Computed values

When unstrained Pt3Co (Pm-3m) is measured, the ordered moment is 1.64 μB (for Co, polarized neutron diffraction). HSE06 hybrid DFT gives Pt3Co (Pm-3m, No. 221) (under biaxial strain of +2% in the (110) plane) a density of states within about 0.2 eV of the Fermi level of 0.459 states/eV per atom, a spin polarisation near the Fermi level of 6.93 % and a largest spin moment on one atom of 2.442 μB. r2SCAN meta-GGA predicts that Ag3Pd5 (C2/m) (C2/m order with 46% unlike pairs) has a density of states within about 0.2 eV of the Fermi level of 0.782 states/eV per atom and an energy relative to the Imm2 order of -7.716 meV/atom. Experimentally, unstrained AlRhU (ZrNiAl type, P-62m) has an ordered moment of 0.94 μB (for U, polarized neutron diffraction). PBEsol+SOC predicts that AlRhU (P-62m, No. 189) (uniaxial [0001] strain of +0.75%) has a density of states within about 0.2 eV of the Fermi level of 1.677 states/eV per atom, a largest spin moment on one atom of 1.377 μB and a largest orbital moment on one atom, in size of 1.485 μB. AM05 gives L12 Pd3Ti (under biaxial strain of -2% in the (111) plane) a density of states within about 0.2 eV of the Fermi level of 0.562 states/eV per atom and a mean Fermi velocity of 2.095 10⁵ m/s. DFT (PBEsol) predicts that Ni2CoTiGe2 (P4mm, No. 99) (lattice fixed to that of TiPdNi2Ge2) has a density of states within about 0.2 eV of the Fermi level of 1.163 states/eV per atom, a spin polarisation near the Fermi level of -29.70 %, a shear modulus (Hill average) of 42.07 GPa, a Young's modulus (Hill average) of 113.5 GPa, an elastic constant C11 of 159.6 GPa and an elastic constant C12 of 101.0 GPa. In the lab, unstrained Fe3Ge (Pm-3m) shows an ordered moment of 2.2 μB (for Fe, magnetization and Mossbauer spectroscopy). DFT (PBEsol) predicts that Fe3Ge (Fm-3m, No. 225) (under biaxial strain of +2% in the (110) plane, other dimensions fixed) has a density of states within about 0.2 eV of the Fermi level of 0.818 states/eV per atom, a mean Fermi velocity of 2.846 10⁵ m/s, a spin polarisation near the Fermi level of -21.33 %, a largest spin moment on one atom of 2.545 μB and a mean in-plane stress, positive in tension of 8.884 GPa. r2SCAN meta-GGA predicts that HfZrPt2Pd4 (P4/mmm) (-0.8% biaxial strain in the (110) plane) (remark: doubtful: the average over energy may be far from the value at the Fermi level itself, and can even change the other way) has a density of states within about 0.2 eV of the Fermi level of 0.237 states/eV per atom. TPSS gives RuIrNi2Al4 (Pmm2) a density of states within about 0.2 eV of the Fermi level of 0.433 states/eV per atom. SOGGA11 gives Ir2Nb3 (P4/mmm, No. 123) a density of states within about 0.2 eV of the Fermi level of 0.919 states/eV per atom. r²SCAN-L gives Ti3Ir3Ge2Si (P-62m) (remark: doubtful: the average over energy may be far from the value at the Fermi level itself, and can even change the other way) a density of states within about 0.2 eV of the Fermi level of 0.727 states/eV per atom. DFT (PBEsol) gives Ta3Ru3GeSi2 (P-62m) a density of states within about 0.2 eV of the Fermi level of 0.646 states/eV per atom, a shear modulus (Hill average) of 109.6 GPa, a Young's modulus (Hill average) of 287.6 GPa, an elastic constant C11 of 410.1 GPa, an elastic constant C12 of 178.2 GPa and an elastic constant C13 of 193.8 GPa. WC gives InCd3 (Pm-3m, No. 221) (under biaxial strain of +2.4% in the (001) plane) a density of states within about 0.2 eV of the Fermi level of 0.378 states/eV per atom, a mean Fermi velocity of 12.99 10⁵ m/s and a mean in-plane stress, positive in tension of 2.017 GPa.